Calculated properties

With mBEEF, we obtain for ordered Pt3Ga0.5Al0.5 (P4/mmm) a N(E) within ~0.4 eV of EF of 0.504 states/eV per atom.
With PBEsol, we obtain for BiLa3Se2 (10-10) (P-3m1) (thickness t = 7.6 Å) (remark: doubtful) a N(E) within ~0.2 eV of EF of 0.685 states/eV per atom.
With r²SCAN, we obtain for Cd incorporated on the Ta sublattice in Pd2Ta (Immm) (substitution level 1/9) a unit-cell edge length a of 2.936 Å, a length of lattice vector b of 3.768 Å, a lattice parameter c of 8.484 Å, a ⟨dNN⟩ (dopant site, 12-fold coordination) of 2.834 Å and a per-atom volume change ΔV/V0 of 0.732 %.
Calculations on wolframite-type NbO4Sc with mBJ yield a calculated maximum gap around the Fermi energy of 4.250 eV and a calculated HOMO-LUMO gap of 4.250 eV. Measurements on NbO4Sc (P2/c) find a band gap of 4.8 eV (monoclinic wolframite-type, powder, UV-vis diffuse reflectance).
Calculations on a neutral H interstitial in Ba3Sc2WO9 (P-3m1) (30-atom cell, from the pure elements) with r²SCAN yield an E_form of 1.41 eV.
With r²SCAN+rVV10, we obtain for Ga4Mn2Y (101) (I4/mmm) (thickness t = 12.1 Å) a surface formation energy of 1.19 J m⁻².
With r²SCAN+rVV10, we obtain for CoCsF3 (11-20) (P63/mmc) (thickness t = 9.3 Å) a highest spin magnetic moment among all atomic sites of 2.674 Bohr magnetons.
Calculations on ordered Zr0.8Ti0.2C (I4/mmm) with HISS yield a N(E) within ~0.2 eV of EF of 0.080 states/eV per atom.
Calculations on Bi7SbS12 (Pm) with PBEsol+D3(BJ) yield a hole effective mass (harmonic mean over directions) of 2.987 mₑ.
With HISS, we obtain for S3SeSnZr (Pmn21) a calculated maximum gap around the Fermi energy of 1.073 eV and a calculated HOMO-LUMO gap of 1.073 eV.
Calculations on a neutral Te antisite on the Re site in HfRe3S4Te4 (R3m) (24-atom supercell) with HSE06 yield a N(E) within ~0.4 eV of EF of 0.313 states/eV per atom.
With MEAM (force field), we obtain for CoTi (001) (Cmcm) (thickness t = 6.0 Å) a surface formation energy of 2.40 J m⁻².
Calculations on Ag2CdSSeSnTe2 (P1) with HSE06 yield a calculated E_gap of 0.82 eV.
Calculations on Br6CsPbTl (P312) with r²SCAN yield a me* of 1.43 mₑ.
Calculations on Br2CaHg (11-20) (R-3m) (thickness t = 10.4 Å) with MS-PBEl yield a calculated E_gap of 2.81 eV.
With HSE12s, we obtain for AlCoTi (001) (Cmcm) (thickness t = 4.0 Å) (remark: doubtful: it includes the strain energy of another functional's geometry) a surface formation energy of 2.41 J m⁻².
Calculations on Pt incorporated on the Fe sublattice in alpha-BiFeO3 (substitution level 1/8) with LDA yield a total magnetic moment per cell of 4.003 Bohr magnetons and a highest spin magnetic moment among all atomic sites of 3.508 Bohr magnetons.
Calculations on TaNbSnO6 (C2) with r²SCAN+D3(BJ) yield a hole effective mass (harmonic mean over directions) of 1.041 mₑ and a mixing energy relative to Ta2SnO6 and Nb2SnO6 in the C2/c structure of 0.550 meV atom⁻¹.
Calculations on a neutral Ga antisite on the La site in Au4Ga3La2Sb (P-4m2) (30-atom cell, chemical potentials of the pure elements) with PBEsol yield an E_form of 3.63 eV.
Calculations on Au incorporated on the Si sublattice in beta-N4Si3 (P63/m) (substitution level 1/18) with r²SCAN (remark: doubtful: two programs disagree under PBEsol) yield a total magnetic moment per cell of 1 Bohr magnetons and a highest spin magnetic moment among all atomic sites of 0.243 Bohr magnetons.
With r²SCAN, we obtain for Ca10N4SSe3 (P1) a mixing energy relative to Ca5N2Se2 and Ca5N2S2 in the C2/m structure of 1.245 meV atom⁻¹.
With r²SCAN, we obtain for BaCaOSb2Sr2 (I4mm) a me* of 0.25 mₑ.
With N12-SX, we obtain for Cd2OTe (I-42d) a calculated min. direct gap of 0.659 eV.
With PBEsol, we obtain for Al3Nb2Rh (P63/mmc) a wavenumber of the lowest-lying optical phonon at the Brillouin zone centre (negative if imaginary) of 94.31 cm⁻¹.